DFT results

## NbS (Pnma)
r2SCAN meta-GGA results
average volume per atom: 16.0 Å³/atom
observed: NbS (P-6m2): volume 15.55 Å³/atom (diffraction)

## Mg3Pd4Zn (I4/mmm)
r2SCAN meta-GGA results
average volume per atom: 15.2 Å³/atom

## Mn2InGaO6 (R3)
r²SCAN+U results
average volume per atom: 10.7 Å³/atom

## BaCe2Se3 (P-3m1)
r²SCAN+rVV10 results
average volume per atom: 29.6 Å³/atom

## PdPt5Cu4 (P4/mmm)
r2SCAN meta-GGA results
average volume per atom: 13.8 Å³/atom

## In12Sn2Bi7 (P-6)
r²SCAN+rVV10 results
average volume per atom: 28.8 Å³/atom

## TlBa2RuO6 (C2/m)
r2SCAN meta-GGA results
average volume per atom: 14.5 Å³/atom

## Na3PuO4(OH)2 (Fdd2)
r²SCAN+U results
average volume per atom: 12.5 Å³/atom

## Sr6Fe5O15 (P1)
r²SCAN+U results
average volume per atom: 13.3 Å³/atom

## Zr8CoNi2 (I4/mmm)
r2SCAN meta-GGA results
average volume per atom: 19.8 Å³/atom

## MnPtSnO6 (P4_2nm)
r²SCAN+U results
average volume per atom: 10.8 Å³/atom

## KPdCl3 (C2/m)
r²SCAN+rVV10 results
average volume per atom: 28.7 Å³/atom

## Sc2WCo5B2 (P4/mbm)
r2SCAN meta-GGA results
average volume per atom: 11.5 Å³/atom

## Li2TbSbSe4 (P2/m)
r2SCAN meta-GGA results
average volume per atom: 23.3 Å³/atom

## WMoNi2 (Pm)
r2SCAN meta-GGA results
average volume per atom: 13.0 Å³/atom

## AcMn2O6 (P-31m)
r²SCAN+U results
average volume per atom: 12.7 Å³/atom

## RbNiPS4 (I4/mcm)
r²SCAN+rVV10 results
average volume per atom: 27.2 Å³/atom

## ScPdAu (I4mm)
r2SCAN meta-GGA results
average volume per atom: 17.6 Å³/atom

## YAuAl4Ge2 (R-3m)
r2SCAN meta-GGA results
average volume per atom: 19.8 Å³/atom

## Sc12Mn5C15 (P-62m)
r2SCAN meta-GGA results
average volume per atom: 12.8 Å³/atom

## Mo6GaSi (Pm-3)
r2SCAN meta-GGA results
average volume per atom: 14.8 Å³/atom

## Li4CuWO6 (C2)
r²SCAN+U results
average volume per atom: 9.0 Å³/atom

## Ba2LaMg9 (R-3m)
r2SCAN meta-GGA results
average volume per atom: 30.1 Å³/atom

## KCr2HfO8 (C2/m)
r²SCAN+U results
average volume per atom: 16.5 Å³/atom

## MoPd5Au4 (P4/mmm)
r2SCAN meta-GGA results
average volume per atom: 15.9 Å³/atom

## La12Cu5In (Immm)
r2SCAN meta-GGA results
average volume per atom: 30.0 Å³/atom

## Fe8Si2B3 (Pmmn)
r2SCAN meta-GGA results
average volume per atom: 9.9 Å³/atom

## nickel beryllide (Pm-3m)
r2SCAN meta-GGA results
average volume per atom: 8.7 Å³/atom

## Au3Sn2Sb2 (C2/m)
r²SCAN+rVV10 results
average volume per atom: 24.0 Å³/atom

## KSnBi (P6_3mc)
r²SCAN+rVV10 results
average volume per atom: 37.8 Å³/atom

## FrVI3 (P6_3/mmc)
r²SCAN+U+rVV10 results
average volume per atom: 39.2 Å³/atom

## GdAu2Si2 (I4/mmm)
r2SCAN meta-GGA results
average volume per atom: 18.5 Å³/atom
observed: volume 18.30 Å³/atom (diffraction)